Simulation summary

Compound, Symmetry, Case, Functional, Remark, Result, observed
scheelite-type O4ScV, No. 88, -0.75% biaxial strain in the (001) plane, r2SCAN, without LO-TO splitting, highest phonon wavenumber at q = 0 (without LO–TO splitting) 847 cm-1, "unstrained O4ScV (I41/a): highest zone-centre phonon = 826.1 cm⁻¹ (powder, Raman)"
CTiW, No. 8, -, r2SCAN, -, electrical resistivity at 300 K 56 μΩ-cm, -
La2SSeTe, No. 10, -, rVV10, -, average electron effective mass 0.57 m_e, -
CaGeNiSi2, No. 107, -, HISS, without LO-TO splitting, highest phonon wavenumber at q = 0 (without LO–TO splitting) 347 cm-1, -
AlCaGaSe4, No. 63, -, PBEsol, -, formation energy from the elements -1.0 eV atom⁻¹, -
HIOSr, No. 186, -, r²SCAN+D3(BJ), -, volume 22 A^3/atom, -
Ca2MgSe3Te3Y3, No. 8, -, PBEsol, -, electronic DOS in a window of about ±0.4 eV centered on the Fermi energy 0.421 states/eV per atom; isotropic shear modulus μ (Hill approximation) 32.86 GPa; VRH-averaged elastic modulus E 83.04 GPa; max. Γ phonon freq. (computed cell) 207.3 cm-1; mixing energy relative to CaYTeSe and MgYTeSe in the R3m structure 8.410 meV/atom; isotropic Poisson ratio (VRH) 0.264, -
InO4V, No. 88, -, HISS, -, lowest q = 0 optical phonon frequency ν_opt (minus sign if imaginary) 117.0 cm-1, -
B2CoIr2Sc, No. 66, -2% biaxial strain in the (010) plane, PBEsol, without LO-TO splitting, highest phonon wavenumber at q = 0 (without LO–TO splitting) 871 cm-1, -
Al2As3In, No. 44, "-3.6% biaxial strain in the (001) plane, other dimensions held", r2SCAN, -, avg. NN distance rNN 2.423 angstrom; minimum distance from As to its nearest neighbors 2.391 angstrom; longest center-to-vertex distance in the As coordination polyhedron 2.582 angstrom, -
K2Li2SeTe, No. 26, -, PET-OMAD-S (machine-learned potential), -, isotropic shear modulus μ (Hill approximation) 13.86 GPa; VRH-averaged elastic modulus E 34.45 GPa; max. Γ phonon freq. (computed cell) 312.6 cm-1; mixing energy relative to KLiTe and KLiSe in the Pnma structure 13.23 meV/atom; isotropic Poisson ratio (VRH) 0.242; polycrystalline P-wave velocity 3.555 km/s, -
MgPt3Se8, R-3m, -, BEEF-vdW, -, electronic DOS in a window of about ±0.4 eV centered on the Fermi energy 0.547 states/eV per atom, -